TiMn6Ge6 (space group P6/mmm), (0001) surface, sites: 1 by RPA, on RPBE's structures → adsorption energy of N in the RPA 0.38 eV, adsorption energy of O in the RPA -0.05 eV, adsorption energy of N less that of O in the RPA 0.43 eV
CuAu-ordered In0.5Ga0.5Sb, Mg replacing In by a hydrogen-like model (on r2SCAN+rVV10's band mass) (remark: a hydrogen-like estimate) → defect's acceptor level, above the valence-band top 0.02 eV, defect's deepest level, from the nearer band edge 0.02 eV
TlScS2 (space group P6_3/mmc) by HSE06 → calculated least direct gap 2.68 eV, calculated band gap with spin-orbit coupling 1.27 eV; vs observed: band gap 1.51 eV (optical)
Ba4ZrNb9O18 (space group I4/mmm) by r²SCAN → volume 13.5 Å³/atom
Nd2Zn2Te (space group R-3m) by r²SCAN → volume 26.1 Å³/atom
Mn6Fe7 (space group C2/m) by r²SCAN → shear modulus 76 GPa, Young's modulus 184 GPa
CdGa4Sb4S (space group R3m), interstitial H by r2SCAN+rVV10, against HSE06's band edges → defect's deepest level, from the nearer band edge 0.27 eV, defect's donor level, below the conduction-band bottom 0.50 eV, defect's acceptor level, above the valence-band top 0.27 eV, formation energy of interstitial H⁺ at the valence-band top 1.58 eV
K2PdO2 (space group Immm) by r²SCAN → formation energy -1.20 eV/atom